Simulation summary

| compound | symmetry | theory | remark | result | experiment |
|---|---|---|---|---|---|
| MnFe5Ni6 | P4/mmm, no. 123 | PET-OMat-S (machine-learned potential) | - | elastic constant C44 119.9 GPa; Poisson's ratio (Hill average) 0.285 | - |
| ZrFe3B2 | P6/mmm, no. 191 | MACE-MPA-0 (machine-learned potential) | - | elastic constant C44 184.1 GPa; Poisson's ratio (Hill average) 0.273; longitudinal speed of sound in a polycrystal 7.461 km/s; transverse speed of sound in a polycrystal 4.171 km/s; elastic Debye temperature 627.9 K | - |
| BaCrS3 | P6_3/mmc, no. 194 | PBEsol | - | elastic constant C44 -0.05 GPa; largest spin moment on one atom 1.717 μB | - |
| Hf3GeN2 | P6_3/mmc, no. 194 | MACE-MPA-0 (machine-learned potential) | - | elastic constant C44 118.5 GPa; Poisson's ratio (Hill average) 0.296 | - |
| CuIn2AsS2 | I-4m2 | PBEsol | - | elastic constant C44 32.53 GPa; Poisson's ratio (Hill average) 0.335; longitudinal speed of sound in a polycrystal 4.409 km/s; transverse speed of sound in a polycrystal 2.197 km/s; elastic Debye temperature 257.7 K | - |
| Ag5Al2 | R-3m, no. 166 | EAM (force field) | - | elastic constant C44 25.85 GPa; Poisson's ratio (Hill average) 0.363; longitudinal speed of sound in a polycrystal 4.137 km/s; transverse speed of sound in a polycrystal 1.917 km/s; elastic Debye temperature 250.8 K | - |
| Sr2Pt3Zn6 | P-62m, no. 189 | PET-OMat-S (machine-learned potential) | - | elastic constant C44 18.72 GPa; Poisson's ratio (Hill average) 0.333; longitudinal speed of sound in a polycrystal 3.234 km/s; transverse speed of sound in a polycrystal 1.617 km/s; elastic Debye temperature 197.6 K | - |
| V5CoPt4 | P4/mmm | SevenNet-0 (machine-learned potential) | - | elastic constant C44 105.5 GPa; Poisson's ratio (Hill average) 0.384; longitudinal speed of sound in a polycrystal 5.075 km/s; transverse speed of sound in a polycrystal 2.199 km/s; elastic Debye temperature 309.0 K | - |
| Mg5Au4Ge | P4/mmm, no. 123 | MACE-MPA-0 (machine-learned potential) | - | elastic constant C44 34.52 GPa; Poisson's ratio (Hill average) 0.349; longitudinal speed of sound in a polycrystal 3.278 km/s; transverse speed of sound in a polycrystal 1.579 km/s; elastic Debye temperature 200.8 K | - |
| MnSn4Te5 | I4, no. 79 | PET-OMat-S (machine-learned potential) | not the ground state | elastic constant C44 8.66 GPa; Poisson's ratio (Hill average) 0.281; longitudinal speed of sound in a polycrystal 3.010 km/s; transverse speed of sound in a polycrystal 1.661 km/s; elastic Debye temperature 174.4 K | - |
| SiGe4C3 | I-42m, no. 121 | GFN1-xTB (tight binding) | - | elastic constant C44 82.92 GPa; Poisson's ratio (Hill average) 0.268; Vickers hardness (empirical estimate) 10.26 GPa; longitudinal speed of sound in a polycrystal 6.630 km/s; transverse speed of sound in a polycrystal 3.734 km/s; elastic Debye temperature 500.4 K | - |
| Hf3Rh2Co | P4/mmm, no. 123 | PET-OMat-S (machine-learned potential) | - | elastic constant C44 52.55 GPa; Poisson's ratio (Hill average) 0.367 | - |
| Y2CuGa | Fm-3m, no. 225 | PBEsol | - | elastic constant C44 43.21 GPa; Poisson's ratio (Hill average) 0.291; longitudinal speed of sound in a polycrystal 4.514 km/s; transverse speed of sound in a polycrystal 2.449 km/s; elastic Debye temperature 293.6 K | - |
| CsTlCl2 | R3m, no. 160 | PET-OMat-S (machine-learned potential) | - | elastic constant C44 7.45 GPa; Poisson's ratio (Hill average) 0.325 | - |
| MgRh2Al | P4/mmm, no. 123 | PET-OMAD-S (machine-learned potential) | - | elastic constant C44 90.62 GPa; Poisson's ratio (Hill average) 0.261; longitudinal speed of sound in a polycrystal 5.849 km/s; transverse speed of sound in a polycrystal 3.327 km/s; elastic Debye temperature 458.7 K | - |
| Co2AgAl4 | R-3m | MACE-MPA-0 (machine-learned potential) | - | elastic constant C44 35.94 GPa; Poisson's ratio (Hill average) 0.324; longitudinal speed of sound in a polycrystal 5.479 km/s; transverse speed of sound in a polycrystal 2.793 km/s; elastic Debye temperature 386.4 K | - |
| delafossite CuScO2 | R-3m | HSE06 | - | elastic constant C44 20.90 GPa; Poisson's ratio (Hill average) 0.346; longitudinal speed of sound in a polycrystal 6.845 km/s; transverse speed of sound in a polycrystal 3.321 km/s; elastic Debye temperature 475.2 K | - |
| Sc4Ni5Zn | P4/mmm, no. 123 | PET-OMat-S (machine-learned potential) | - | elastic constant C44 52.43 GPa; Poisson's ratio (Hill average) 0.323; longitudinal speed of sound in a polycrystal 5.340 km/s; transverse speed of sound in a polycrystal 2.731 km/s; elastic Debye temperature 368.8 K | - |
| ferroelectric lithium metaniobate | R3c, no. 161 | vdW-DF-cx | - | elastic constant C44 52.23 GPa; Poisson's ratio (Hill average) 0.278; longitudinal speed of sound in a polycrystal 6.534 km/s; transverse speed of sound in a polycrystal 3.624 km/s; elastic Debye temperature 545.5 K | C44 59.5 GPa (trigonal ferroelectric, point group 3m, single crystal, 298 K, impedance spectroscopy resonance), Poisson's ratio 0.25, longitudinal speed of sound 7.34 km/s (single crystal, along transducer thickness), transverse speed of sound 3600 m/s, or 3.6 km/s (single crystal, quasi-shear wave, about 5 deg from Z axis in Y-Z plane), Debye temperature 572.2 K (298 K, from elastic constants, Hill average from single-crystal elastic constants, ultrasonic pulse) |
| Fe5S4 | I4/m, no. 87 | MACE-MPA-0 (machine-learned potential) | - | elastic constant C44 51.46 GPa; highest zone-centre vibration of the computed cell 358.9 cm⁻¹; Poisson's ratio (Hill average) 0.256; longitudinal speed of sound in a polycrystal 4.901 km/s; transverse speed of sound in a polycrystal 2.806 km/s; elastic Debye temperature 394.7 K | - |
| CaFeNiSi2 | I-4m2 | PET-OMat-S (machine-learned potential) | - | elastic constant C44 81.33 GPa; Poisson's ratio (Hill average) 0.223; longitudinal speed of sound in a polycrystal 6.712 km/s; transverse speed of sound in a polycrystal 4.007 km/s; elastic Debye temperature 533.1 K | - |
| Cd2HgZnS4 | I-42m, no. 121 | MACE-MPA-0 (machine-learned potential) | - | elastic constant C44 28.31 GPa; highest zone-centre vibration of the computed cell 276.0 cm⁻¹; Poisson's ratio (Hill average) 0.349; longitudinal speed of sound in a polycrystal 3.865 km/s; transverse speed of sound in a polycrystal 1.860 km/s; elastic Debye temperature 213.6 K | - |
| AgHg2AlSe4 | I-42m, no. 121 | PBEsol | - | elastic constant C44 22.64 GPa; Poisson's ratio (Hill average) 0.369; longitudinal speed of sound in a polycrystal 3.399 km/s; transverse speed of sound in a polycrystal 1.550 km/s; elastic Debye temperature 174.7 K | - |
| lithium zinc orthophosphate | I-4, no. 82 | MACE-MPA-0 (machine-learned potential) | - | elastic constant C44 41.88 GPa; Poisson's ratio (Hill average) 0.295; longitudinal speed of sound in a polycrystal 5.659 km/s; transverse speed of sound in a polycrystal 3.050 km/s; elastic Debye temperature 437.4 K | - |
| NbMoCr2C2 | P4mm, no. 99 | MACE-MPA-0 (machine-learned potential) | - | elastic constant C44 107.8 GPa; Poisson's ratio (Hill average) 0.309; longitudinal speed of sound in a polycrystal 7.907 km/s; transverse speed of sound in a polycrystal 4.158 km/s; elastic Debye temperature 616.1 K | - |
| CoNi2Zn | P4/mmm, no. 123 | PET-OMat-S (machine-learned potential) | - | elastic constant C44 110.3 GPa; Poisson's ratio (Hill average) 0.307; longitudinal speed of sound in a polycrystal 5.608 km/s; transverse speed of sound in a polycrystal 2.961 km/s; elastic Debye temperature 437.4 K | - |
| cadmium(II) selenide | P4_2/mnm, no. 136 | GAM | - | elastic constant C44 11.00 GPa; Poisson's ratio (Hill average) 0.351 | CdSe (P63mc): Poisson's ratio 0.37 |
| AgBi2SbTe4 | I4/mmm, no. 139 | MACE-MPA-0 (machine-learned potential) | - | elastic constant C44 6.71 GPa; highest zone-centre vibration of the computed cell 103.3 cm⁻¹; Poisson's ratio (Hill average) 0.341; longitudinal speed of sound in a polycrystal 2.795 km/s; transverse speed of sound in a polycrystal 1.372 km/s; elastic Debye temperature 144.3 K | - |
| Zr3In2Al | P4/mmm | SevenNet-0 (machine-learned potential) | - | elastic constant C44 39.54 GPa; Poisson's ratio (Hill average) 0.404; longitudinal speed of sound in a polycrystal 4.230 km/s; transverse speed of sound in a polycrystal 1.699 km/s; elastic Debye temperature 206.4 K | - |
| La4Ag2O | I4/mmm | MACE-MPA-0 (machine-learned potential) | - | elastic constant C44 14.29 GPa; Poisson's ratio (Hill average) 0.351; longitudinal speed of sound in a polycrystal 3.375 km/s; transverse speed of sound in a polycrystal 1.615 km/s; elastic Debye temperature 178.9 K | - |
| LaCoNiP2 | I-4m2, no. 119 | PET-OMat-S (machine-learned potential) | - | elastic constant C44 44.40 GPa; Poisson's ratio (Hill average) 0.331; longitudinal speed of sound in a polycrystal 5.006 km/s; transverse speed of sound in a polycrystal 2.515 km/s; elastic Debye temperature 332.6 K | - |
| TiTa2NbC4 | P4/mmm, no. 123 | PET-OMat-S (machine-learned potential) | - | elastic constant C44 142.4 GPa; Poisson's ratio (Hill average) 0.248; longitudinal speed of sound in a polycrystal 7.133 km/s; transverse speed of sound in a polycrystal 4.128 km/s; elastic Debye temperature 612.4 K | - |